1. AlZnAsO in Pca21: SevenNet-l3i5 (machine-learned potential) mean atomic volume 17.1 Å3/atom
2. CdAu in P4/mmm: HSE06 hybrid DFT (remark: doubtful: it relaxed to a cell whose proportions differ from the given one's by over 8%) mean atomic volume 18.9 Å3/atom; vs observed: CdAu (Pm-3m): volume 18.30 Å³/atom (diffraction)
3. Al6PAs2Sb3 in P3m1: PET-OMat-S (machine-learned potential) single-crystal elastic constant C44 27.09 GPa, VRH Poisson's ratio 0.268, theoretical Vickers hardness (H_v, empirical model) 4.798 GPa, longitudinal wave speed c_L in a polycrystal 5.184 km s⁻¹, S-wave velocity of the polycrystalline material 2.920 km s⁻¹, Debye temperature Θ_D from the average sound velocity 325.3 K
4. AlMn2Ge in I4mm, uniaxial strain ∥ [110]: +2%, transverse dimensions constant: DFT (PBEsol) (remark: without LO-TO splitting) highest optical phonon frequency at Γ 424 1/cm
5. Ti3TaIn2 in P4/mmm, at 5 GPa: DFT (PBEsol) mean atomic volume 17.4 Å3/atom
6. NbSe2 (niobium(IV) selenide) in C2/m: r2SCAN+D3(BJ) mean bond length between the Se site and its 3 nearest neighbours 2.598 angstrom
7. AlB3N4 in P-43m, uniaxial strain ∥ [111]: -1.5%: DFT-LDA strain energy per atom 3.580 meV atom⁻¹, uniaxial stress σ (positive in tension) -10.79 GPa
8. La2PtGa3 in Imm2: PET-OMAD-S (machine-learned potential) mean atomic volume 22.7 Å3/atom
9. TaZrO4F in P2221: r2SCAN meta-GGA E_f -3.43 eV atom⁻¹
10. In2Ni4YLa in P-6m2: HSE06 hybrid DFT near-Fermi-level density of states (DOS, window half-width ≈ 0.2 eV) 0.450 states/eV per atom, Voigt–Reuss–Hill shear modulus 32.21 GPa, E_Hill 85.43 GPa, single-crystal elastic constant C11 149.5 GPa, single-crystal elastic constant C12 85.54 GPa, single-crystal elastic constant C13 47.85 GPa
11. Sr3Ga3Ge2SbO14 in P321, -1.5% biaxial strain in the (0001) plane: evGW@r2SCAN theoretical band gap 6.32 eV
12. BiMgBaF in P4/nmm: DFT (PBEsol) E_f -1.91 eV atom⁻¹
13. GaYSi2 in P4/mmm: DFT (PBEsol) (remark: doubtful) ⟨v_F⟩ 7.371 10⁵ m/s
14. NiSr2P in Amm2: DFT (PBEsol) resistivity ρ at 300 K 107.4 μΩ·cm
15. PtCs2P2 in Cmcm: SCAN (remark: doubtful: it includes the strain energy of another functional's geometry) E_f -0.69 eV atom⁻¹
16. Mo4NbTa in P-3m1: GAM E_f -0.09 eV atom⁻¹
17. RhAgS2 in R-3m: HSE06 hybrid DFT theoretical minimum vertical band gap 2.235 eV
18. Ca2CuN2 in I4/mmm: DFT (PBEsol) bulk modulus B 92 GPa
19. NaAg4Cl5 in I4/mmm: PET-MAD-S 1.6+D3(BJ) (machine-learned potential) mean atomic volume 21.1 Å3/atom
20. Zn4Mg3Te7 in R3m: r2SCAN meta-GGA calculated density 4.737 g/cm3, mean NN distance 2.685 angstrom, a 4.418 angstrom, c 76.36 angstrom, mean bond length between the Te site and its 4 nearest neighbours 2.714 angstrom
21. SnAg2BeS4 in I-4: r2SCAN meta-GGA directionally averaged hole effective mass (harmonic mean) 0.636 m_0
22. Na2MnSnS4 in I-4, +2% biaxial strain in the (001) plane: SCAN+rVV10 theoretical band gap 2.08 eV; vs observed: unstrained NaSn0.5Mn0.5S2 (alloy, trigonal, R-3m): band gap 0.7 eV
23. TiAgNaRb2Se4 in C222: DFT-LDA mean atomic volume 28.8 Å3/atom
24. InN (indium mononitride), uniaxial strain ∥ [11-20]: -2.4%: PET-MAD-S 1.6 (machine-learned potential) frequency of the lowest Γ-point optical mode (negative values denote imaginary frequencies) 83.42 1/cm
25. ZrSe2Br2 in C2/m, (001) plane strained biaxially by -3.6%, remaining dimensions unchanged: MACE-MPA-0+D3(BJ) (machine-learned potential) (remark: without LO-TO splitting) highest optical phonon frequency at Γ 286 1/cm
26. InSrClBr2 in P21/m, (001) biaxial strain, ε = +1.2%: DFT (PBEsol) mean atomic volume 32.7 Å3/atom
27. VW3CN in Imm2, (010) biaxial strain, ε = +1.5%: rev-vdW-DF2 theoretical band gap 0.00 eV
28. Sn3Ge2Si7 in Cm: optPBE-vdW (remark: doubtful: it includes the strain energy of another functional's geometry) E_f 0.13 eV atom⁻¹
29. CuAu-ordered Ga2AsP: DFT-LDA theoretical band gap 0.86 eV; vs observed: GaP0.5As0.5 (alloy, F-43m): band gap 2.05 eV
30. Pt2ZnMgO6 in R3: DFT (PBEsol) directionally averaged hole effective mass (harmonic mean) 1.843 m_0, Voigt–Reuss–Hill shear modulus 83.32 GPa, E_Hill 220.2 GPa, highest zone-center phonon frequency of the computed cell 626.0 1/cm, E_mix (ref. MgPtO3 and ZnPtO3, both R3c) 1.963 meV atom⁻¹, VRH Poisson's ratio 0.322
31. SrGeTa2O8 in C2/m: DFT (PBEsol) mean atomic volume 15.0 Å3/atom
32. Al2PBi in I-42d: r2SCAN meta-GGA Voigt–Reuss–Hill shear modulus 37.73 GPa, E_Hill 94.79 GPa, single-crystal elastic constant C11 99.75 GPa, single-crystal elastic constant C12 45.96 GPa, single-crystal elastic constant C13 48.46 GPa